DFT results

formula  symmetry  case  functional  volume [Å³/atom]  experiment
trigonal Ga4Al2As3Sb3  P3m1, #156  biaxially strained by -3% in the (0001) plane  MACE-MPA-0 (machine-learned potential)  25.5  -
hexagonal CrIr5  P-62m, #189  -  PBEsol  13.6  -
cubic Sc2Ti6N  Fm-3m, #225  -  PBEsol  16.2  -
monoclinic Ge5H10N2Te2  C2/c, #15  at a pressure of 6 GPa  r2SCAN+rVV10  12.5  -
monoclinic NbPt  P2/m, #10  -  PBEsol  15.8  -
C2H6Cd  P21/c  at 2 GPa  rVV10  9.1  C2H6Cd (P21/c) at ambient pressure: volume = 11.16 Å³/atom (150 K, diffraction)
hexagonal YNi2Mg3  P6/mmm, #191  -  MACE-MPA-0 (machine-learned potential)  18.8  -
tetragonal Ti8GaC4  I4/m, #87  -  GFN1-xTB (tight binding)  12.8  -
monoclinic CuPdCo2O4  P2/m, #10  -  PBEsol  9.9  -
XeF4  I4/m  at 4 GPa  HSE06+D3(BJ)  13.7  -
trigonal ordered Hg0.75Zn0.25S0.5Se0.5  P3m1, #156  -  MACE-MPA-0 (machine-learned potential)  27.1  -
Fe2CoPd3Ni2  R3m  at 3 GPa  r²SCAN  12.6  -